DFT results

Q: What does r2SCAN give for hexagonal BN (-1.5% (0001) biaxial strain)?
A: The mean electron mass is 0.54 electron masses.

Task: estimate the PBE result for CHfW (Pnma).
Answer: energy of formation -0.40 eV per atom

Task: estimate the MACE-MPA-0 (machine-learned potential) result for KPb2ScSe6 (Amm2).
Answer: energy of formation -0.66 eV per atom

Task: estimate the r2SCAN result for zinc-blende SZn.
Answer: volume 19.5 Å³ per atom
When it is measured, the volume is 20.51 Å³/atom (diffraction).

Task: estimate the PBE result for ordered Ba0.5Sr0.5HfO3 (P4/mmm) (remark: doubtful: it includes the strain energy of another functional's geometry).
Answer: energy of formation -3.28 eV per atom

Q: What does r2SCAN give for AgAlCu (Imm2) (+3% uniaxial strain parallel to [001])?
A: The density of states within about 0.2 eV of the Fermi level is 0.228 states/eV per atom and the mean Fermi velocity is 11.50 10⁵ m/s.

Q: What does PBEsol give for sigma-Ni2O7P2 (+1% (001) biaxial strain) (remark: not the ground state)?
A: The longest distance from O to its first shell of neighbours is 1.566 Å and the strain normal to the (001) plane is -1.009 %.

Q: What does PBEsol give for FeCo2PtNi4 (P-4m2)?
A: The energy of formation is -0.04 eV per atom.

Task: estimate the r²SCAN+rVV10 result for rock-salt SY.
Answer: energy of formation -2.36 eV per atom

Task: estimate the r2SCAN result for YGaAl2N4 (C2/m) (-1% uniaxial strain along [100]).
Answer: hole mass (harmonic mean over directions) 0.472 m_e, energy relative to the unstrained cell 1.317 meV/atom and uniaxial stress, positive in tension -4.050 GPa

Task: estimate the PBE result for beta-N4Si3.
Answer: hole mass (harmonic mean over directions) 1.028 m_e

Q: What does PBEsol give for ScGaN2 (R-3m) (+1% biaxial strain in the (0001) plane, other dimensions held)?
A: The energy relative to the unstrained cell is 3.546 meV/atom and the mean in-plane stress, positive in tension is 5.407 GPa.

Q: What does LDA give for CdI2-type Br2Co?
A: The net moment is 0.94 μB per atom.

Task: estimate the HSEsol result for ordered PbSe0.25S0.25Te0.5 (P2/m).
Answer: calculated smallest direct gap 0.777 eV

Q: What does SCAN give for As2MgSi (P3m1)?
A: The density of states within about 0.2 eV of the Fermi level is 0.136 states/eV per atom.

Q: What does PBE give for Ga6AlN7 (C2/m)?
A: The density is 6.755 g/cm³, the mean distance to the nearest neighbour is 2.099 Å, the lattice constant a is 9.488 Å, the lattice constant b is 4.239 Å, the lattice constant c is 6.709 Å and the β of the conventional cell is 98.12 °.

Q: What does PBE give for TiSiO4 (P-3m1)?
A: The volume is 20.8 Å³ per atom.

Task: estimate the LAK result for ordered In0.75Ga0.25Te0.25Se0.75 (Cm) (+2% uniaxial strain parallel to [001]).
Answer: hole mass (harmonic mean over directions) 0.225 m_e

Q: What does LDA give for a two-dimensional crystal of AsBrZr (+2.4% in-plane uniaxial strain perpendicular to the shortest lattice vector, other dimensions fixed) (remark: doubtful)?
A: The electron affinity is 3.77 eV.

Q: What does PBEsol give for Ba2FeNbO6 (P4/mmm) (+1% uniaxial strain parallel to [100]) (remark: not the ground state)?
A: The density of states within about 0.2 eV of the Fermi level is 0.266 states/eV per atom, the spin polarisation near the Fermi level is -40.74 %, the largest spin moment on one atom is 3.321 μB, the energy relative to the unstrained cell is 0.937 meV/atom and the uniaxial stress, positive in tension is 2.417 GPa.

Task: estimate the PBE result for AlInO3 (P6_3/mmc).
Answer: density 5.609 g/cm³, mean distance to the nearest neighbour 1.958 Å, lattice constant a 3.286 Å, lattice constant c 12.02 Å and mean distance from the Al site to its 5 nearest neighbours 1.898 Å

Task: estimate the PBE result for O4TaTi (I-4m2) (-1% uniaxial strain parallel to [100]).
Answer: lattice constant c 9.927 Å, density 6.369 g/cm³, mean distance to the nearest neighbour 1.995 Å, shortest distance from O to its first shell of neighbours 1.984 Å, longest distance from O to its first shell of neighbours 2.119 Å and mean transverse strain 0.510 %

Task: estimate the PET-OMAD-S (machine-learned potential) result for Bi2GeSe2Te2 (Imm2).
Answer: energy of formation -0.14 eV per atom

Task: estimate the PET-OMat-S+D3(BJ) (machine-learned potential) result for ordered Hf0.75Zr0.25S1.75Se0.25 (Cm) (-1.2% uniaxial strain parallel to [010]).
Answer: volume 21.8 Å³ per atom

Task: estimate the GFN1-xTB (tight binding) result for ordered Ge0.625Si0.375 (Pmm2) (-0.75% uniaxial strain parallel to [100]).
Answer: energy relative to the unstrained cell 0.419 meV/atom and uniaxial stress, positive in tension -0.771 GPa

Task: estimate the MACE-MPA-0 (machine-learned potential) result for MgReSbBi (I4/mmm) (remark: without LO-TO splitting).
Answer: top optical phonon 218 cm⁻¹

Q: What does rVV10 give for Si4C3Ge (P3m1)?
A: The energy of formation is 0.05 eV per atom.

Q: What does r2SCAN give for MnO3Ti (Imma) (remark: not the ground state)?
A: The net moment is 1.00 μB per atom.

Task: estimate the PBE+rVV10L result for ReS8Ti2W (P-6m2) (remark: doubtful: it includes the strain energy of another functional's geometry).
Answer: energy of formation -0.91 eV per atom

Q: What does PBE+U give for Ni2O9Sr4Y2 (Fmmm)?
A: The energy of formation is -2.72 eV per atom.

Task: estimate the HSE06@PBE result for HfMoO5 (I4mm).
Answer: calculated band gap 2.73 eV

Task: estimate the GW (G0W0 from PBE) result for GaP (R-3m).
Answer: calculated band gap 1.26 eV
When GaP (phase not stated) is measured, the band gap is 2.25 eV (300 K, thermal band gap).